Calculated properties

Compound, Space group, Case, experiment, Method, Remark, Result
lead selenite (PbSeO3), -, isolated sheet, -, DFT-PBE, -, formation energy from the elements -1.0 eV atom⁻¹
(001)-oriented SnOS surface, #198, d_slab = 8.6 Å, -, DFT-PBE, doubtful: it includes the strain energy of another functional's geometry, surface energy 0.4 J m-2
(010)-oriented PdTiSi2 surface, #26, d_slab = 4.8 Å, -, MACE-MPA-0 (machine-learned potential), -, surface energy 1.4 J m-2
epsilon-gallium selenide, -, "isolated sheet, 2L", GaSe (P-6m2): ionisation energy 5.4 eV (ultraviolet photoemission in ultrahigh vacuum), PBEsol+D3(BJ), -, ionization energy 5.5 eV
(100)-oriented Al4ZnPt surface, #97, d_slab = 9.2 Å, -, DFT-PBE, -, workfunction 4.1 eV
LiGeSi, R3m, -, -, PET-MAD-S 1.6 (machine-learned potential), -, formation energy from the elements -0.1 eV atom⁻¹
InAl3O6, R3, -, -, DFT-PBE, -, Voigt–Reuss–Hill shear modulus 110.5 GPa; VRH Young's modulus 280.7 GPa; single-crystal elastic constant C11 391.0 GPa; single-crystal elastic constant C12 153.6 GPa
(010)-oriented GeSiO4 surface, #14, d_slab = 4.3 Å, -, PET-OMAD-S (machine-learned potential), -, surface energy 1.1 J m-2
Al2PAs, R3m, -, -, SevenNet-l3i5 (machine-learned potential), -, single-crystal elastic constant C44 30.84 GPa; Poisson's ratio νH in the Hill approximation 0.301; Vickers hardness (empirical model) 5.380 GPa; longitudinal sound velocity vl (polycrystalline) 6.438 km/s; aggregate shear-wave velocity VS 3.438 km/s; Debye characteristic temperature from elastic data 407.9 K
Hf2Si, I4/mcm, "neutral Hf vacancy, 24-atom cell, Si-rich", -, DFT (LDA), -, defect formation enthalpy ΔHf 3.4 eV
(11-20)-oriented NbTaC2 surface, #187, d_slab = 6.1 Å, -, DFT-PBEsol, -, surface energy 2.8 J m-2
(11-20)-oriented alpha-molybdenum diboride surface, -, d_slab = 13.6 Å, -, DFT-PBEsol, -, workfunction 5.3 eV